Simulation summary

Within r2SCAN+D3(BJ), the (112̄0) HgZn₂S₂Se surface [R3m] (slab thickness = 7.9 Å) is found to have a calculated VBM–CBM gap of 1.8 eV.
Within DFT-PBEsol, Ni2CuAl4 [R-3m] is found to have a calculated VBM–CBM gap of 0.0 eV.
Y2RuNi [P4/mmm] was studied in DFT-HSE06, where its calculated VBM–CBM gap equals 0.0 eV.
the (100) SrCuZn₃ surface [Cmcm] (slab thickness = 12.0 Å) was studied in HSEsol, where its calculated VBM–CBM gap equals 0.0 eV.
Within DFT-HSE06, AuRhO2 [P63/mmc] is found to have a calculated VBM–CBM gap of 1.7 eV.
Ru₂CuO₆ [P4₂/mnm] was studied in DFT-HSE06, where its calculated VBM–CBM gap equals 0.0 eV.
The (110) surface of NbNi [P4/mmm] (5.7 Å film) was studied in DFT-HSE06, where its calculated VBM–CBM gap equals 0.0 eV.
Within HSE03, Pt₄GaSn [P4/mmm] is found to have a calculated VBM–CBM gap of 0.0 eV.
Within r2SCAN+D3(BJ), CaThBr6 [Pmma] is found to have a calculated VBM–CBM gap of 2.6 eV.
Within HSEsol, Rb2SiH5F [I4mm] is found to have a calculated VBM–CBM gap of 3.6 eV.
The (10-10) surface of Ti3Cu4Ge2 [P-62m] (15.9 Å film) was studied in r2SCAN+rVV10, where its calculated VBM–CBM gap equals 0.0 eV.
When GaN (2H, P63mc) is measured, the band gap is 3.4 eV. B1 GaN was studied in GW (G₀W₀@r2SCAN), where its calculated VBM–CBM gap equals 1.7 eV.
Within AM05, Ba₇GaBi₂O₂ [I4/mmm] is found to have a calculated VBM–CBM gap of 0.0 eV.
the (100) BaAgSeF surface [P4/nmm] (slab thickness = 8.6 Å) was studied in DFT-HSE06, where its calculated VBM–CBM gap equals 2.0 eV.
the (010) Pd₂Ni₃GeSi₃ surface [Amm2] (slab thickness = 21.5 Å) was studied in DFT-HSE06, where its calculated VBM–CBM gap equals 0.0 eV.
Within TASK, an ultrathin sheet of SnZnSSe [P3m1] (number of layers: 2) is found to have a calculated VBM–CBM gap of 1.9 eV.
A film with its surfaces parallel to the (110) planes of MgF₂ (~10 Å thick, outermost F replaced by Cl) was studied in DFT-HSE06, where its calculated VBM–CBM gap equals 4.2 eV.
Measurements on bulk MgO (rock-salt, Fm-3m) find a band gap of 8.0 eV (approximate value). the (101̄0) MgO surface [P6₃mc] (slab thickness = 11.3 Å) was studied in HSE03, where its calculated VBM–CBM gap equals 3.1 eV.
In experiments on Ga2PAs (alloy, F-43m), the band gap is 2.0 eV (300 K). Within DFT (LDA), Ga₂PAs [P4/mmm] is found to have a calculated VBM–CBM gap of 0.0 eV.
the (110) Zr₃Pd₅ surface [P4/mmm] (slab thickness = 12.2 Å) was studied in DFT-PBEsol, where its calculated VBM–CBM gap equals 0.0 eV.
Within DFT-PBEsol, the (010) surface of Tl5BiSe4 [C2/m] (4.3 Å film) is found to have a calculated VBM–CBM gap of 1.4 eV.
Within DFT-HSE06, Ca4Bi4O8IBr2Cl [P1] is found to have a calculated VBM–CBM gap of 4.3 eV.
Within r2SCAN+rVV10, MnCo₄ [I4/m] is found to have a calculated VBM–CBM gap of 0.0 eV.
Mg₂AlGaTe₂Se₃ [C2/m] was studied in vdW-DF, where its calculated VBM–CBM gap equals 0.0 eV.